DFT results

Ca₄ClF₇ (Pm, monoclinic) / BLYP+D3 / V/N 15.6 Å^3/atom
IrCu2 (Immm) / r²SCAN+SOC / theoretical band gap E_g 0.00 eV
Sc₄S₃O₄ (Amm2, orthorhombic) / DFT (PBEsol) / V/N 13.8 Å^3/atom
BiMgAu (P3m1, trigonal) / DFT (LDA) / formation energy per atom -0.18 eV per atom
Bi₄Ga₄CdTe (R3m, rhombohedral) / DFT (PBEsol) / lowest optical phonon frequency at Γ (imaginary shown as negative) 20.95 cm-1
2H-VTe₂ / r²SCAN+rVV10 / V/N 25.9 Å^3/atom [measured: VTe2 (C2/m): volume = 24.47 Å³/atom (diffraction)]
Bi₂BeK₂Cs₂ (R3m, rhombohedral) / DFT (r2SCAN) / effective mass of electrons 0.25 m0
Au₂AgKSe₂ (C2/m, monoclinic) / DFT (PBEsol) / effective mass of electrons 0.30 m0
PNO₂Cl₆ (C2/m, monoclinic) / optB88-vdW / V/N 19.4 Å^3/atom
ZnCd₃Mg₂S₆ (P-4m2, tetragonal) / vdW-DF3-opt1 / theoretical band gap E_g 1.72 eV
PbGe₈Si₃ (P3m1, trigonal), at 4 GPa / DFT (LDA) / lowest optical phonon frequency at Γ (imaginary shown as negative) 32.33 cm-1
Be2CdZnSe4 (P3m1) / DFT (PBEsol) (remark: doubtful) / average electronic part of the relative permittivity 6.840 / long-wavelength index of refraction (isotropic average) 2.615